[r2SCAN] Ru₂SrO₆ [P3̄1m], +1.6% biaxial strain in the (10-10) plane, other dimensions held: computed bandgap = 0.00 eV; vs experiment: unstrained Ru2SrO6 (P-31m): band gap = 0.4 eV (single crystal, 10 K, Ru L3 RIXS)
[r2SCAN] InAl₄As₄Bi [R3m]: lowest q = 0 optical phonon frequency ν_opt (minus sign if imaginary) = 34.60 1/cm, average lattice thermal conductivity at 300 K = 20.50 W m⁻¹ K⁻¹, lattice thermal conductivity perpendicular to the c axis at 300 K = 25.94 W m⁻¹ K⁻¹, mean phonon thermal conductivity κ_ph at 300 K, excluding phonon-isotope scattering = 20.52 W m⁻¹ K⁻¹
[LAK] Al₃Ti₂ [P4/m]: V/N = 16.2 Å³ per atom
[r2SCAN] TiZrPb₂O₆ [Pm]: ρ = 6.646 g/cc, mean NN distance = 1.965 Å, unit cell dimension a = 6.359 Å, b-axis lattice constant = 3.887 Å, c-axis lattice parameter = 6.777 Å, conventional unit-cell parameter β = 104.4 deg
[LDA] Rb₂TeS₂ [Cmc2₁], +3% biaxial strain in the (001) plane: V/N = 30.5 Å³ per atom
[r2SCAN] ZnMgCa₄O₆ [C2/m]: electron effective mass m* = 0.43 m_e
[PBEsol+SOC] Pt₂Mo [Immm], -1.5% uniaxial strain along [100]: computed bandgap = 0.00 eV
[PBEsol] CuPdSr₂ [R3m], -1% biaxial strain in the (11-20) plane: lowest q = 0 optical phonon frequency ν_opt (minus sign if imaginary) = 74.95 1/cm
[PBEsol] RuOsAs₄ [P2/m] (remark: doubtful): orientationally averaged effective hole mass (harmonic average) = 0.862 m_e
[PBEsol] InRbO₂ [R3̄m]: static k value = 11.2
[r2SCAN+D3(BJ)-ATM] VNbO₅ [Ama2]: V/N = 20.1 Å³ per atom
[PBEsol] Al₂CTe [P4̄m2]: average DOS within approximately ±0.2 eV of the Fermi level = 0.199 states/eV per atom, average Fermi velocity = 4.467 10⁵ m/s, Hill shear modulus = 39.09 GPa, VRH Young's modulus = 102.8 GPa, elastic stiffness c11 = 147.8 GPa, elastic stiffness c12 = 63.83 GPa
[SevenNet-0 (machine-learned potential)] Al₃Pd₂CuZr₃ [P6̄2m] (remark: doubtful: it relaxed to a cell whose proportions differ from the given one's by over 8%): lowest q = 0 optical phonon frequency ν_opt (minus sign if imaginary) = 69.78 1/cm
[vdW-DF-cx] Ga₂InAuBa [Imm2]: formation energy per atom = -0.57 eV/atom
[PBEsol] Ag₃O [P3̄1m]: V/N = 14.8 Å³ per atom; vs experiment: volume = 15.16 Å³/atom (diffraction)
[PBEsol] Zn₃SSeTe [Imm2]: compression modulus = 63 GPa
[r2SCAN] NiLaGe [P4/nmm]: V/N = 20.9 Å³ per atom
[rMS-RPBEl] Ba2ScRuO6 [Fm-3m] (remark: not the ground state): total magnetic moment per atom = 0.30 μB per atom
[r2SCAN] SnCrO₂ [P6₃/mmc]: average DOS within approximately ±0.2 eV of the Fermi level = 0.101 states/eV per atom, spin polarization around the Fermi energy = 4.56 %, maximum site-projected spin moment = 2.631 μ_B
[r2SCAN] HfY₂P₃ [P3̄m1]: unit cell dimension a = 3.887 Å, c-axis lattice parameter = 9.600 Å, ρ = 5.939 g/cc, mean NN distance = 2.729 Å
[r2SCAN] Y2PbSnO6 [R-3] (remark: without LO-TO splitting): ω_max(Γ) = 641 1/cm
[BEEF-vdW] GaAl2As2Sb [Imm2]: V/N = 25.9 Å³ per atom
[r2SCAN] TiTaGe₂Si₂ [Amm2]: ρ = 7.840 g/cc, mean NN distance = 2.706 Å, unit cell dimension a = 4.675 Å, b-axis lattice constant = 4.675 Å, c-axis lattice parameter = 8.338 Å, average of the 10 shortest interatomic distances from the Ti site = 2.729 Å
[r2SCAN] KNaSe [F4̄3m]: V/N = 32.4 Å³ per atom; vs experiment: KNaSe (Pnma): volume = 28.00 Å³/atom (diffraction)
[r2SCAN] Mg3ZnO4 [C2/m], -0.8% biaxial strain in the (010) plane: E_strained − E_unstrained = 1.607 meV per atom, ⟨σ_∥⟩ (tension positive) = -3.236 GPa
[r2SCAN] Mg₅CaP₄ [P3̄m1], +2.4% biaxial strain in the (0001) plane, other dimensions held: static k value = 20.7
[r2SCAN] MgBa₂B₂O₆ [R3̄m]: formation energy per atom = -3.05 eV/atom
[SevenNet-0 (machine-learned potential)] K2MgBr2I2 [I4/mmm]: V/N = 36.7 Å³ per atom
[r2SCAN0] Ga4AlBAs6 [P3m1], on the lattice of Ga4AlBP6: computed bandgap = 1.75 eV
[SevenNet-0 (machine-learned potential)] Sr2BaAl [P4mm]: lowest q = 0 optical phonon frequency ν_opt (minus sign if imaginary) = 40.98 1/cm
[PBEsol] Ag3PS4 [Pmn21], -0.5% biaxial strain in the (100) plane: computed smallest valence-to-conduction band gap at the same k-point = 1.010 eV; vs experiment: unstrained Ag3PS4 (Pmn21): band gap = 2.43 eV (powder, diffuse reflectance)
[HSE06] WK₂OCl₅ [I4mm]: formation energy per atom = -1.60 eV/atom